Calculated properties

Zr5OsIr2 [#38] by r2SCAN meta-GGA -> V/N 19.3 Å^3/atom
TiNb2C2 [#15] by r2SCAN+rVV10 -> V/N 12.8 Å^3/atom
YMg2Ga4 [Immm] by r2SCAN meta-GGA -> V/N 20.4 Å^3/atom
Tb2NiAl4Si2 [#139] by r2SCAN meta-GGA -> V/N 17.9 Å^3/atom
CuPt5S8 [#216] by r2SCAN meta-GGA -> V/N 17.8 Å^3/atom
defect chalcopyrite HgIn2Te4 by r2SCAN+rVV10 -> V/N 35.3 Å^3/atom [experiment: volume 33.81 Å³/atom (diffraction)]
LiFeGeO4 [#74] by HSE06 hybrid DFT -> V/N 10.1 Å^3/atom
ZnBe2Te3 [Cc] by optB86b-vdW -> V/N 24.4 Å^3/atom
Mo2O3 [#167] by r2SCANh -> V/N 10.7 Å^3/atom
MgCd3O4 [#215] by HSE06 hybrid DFT -> V/N 15.1 Å^3/atom
Na2Cd(SO4)2 [#15] by r2SCAN+rVV10 -> V/N 12.1 Å^3/atom [experiment: volume 12.52 Å³/atom (294 K, diffraction)]
Cu16Zn8Sn7ReS32 [#82] by r2SCAN meta-GGA -> V/N 19.6 Å^3/atom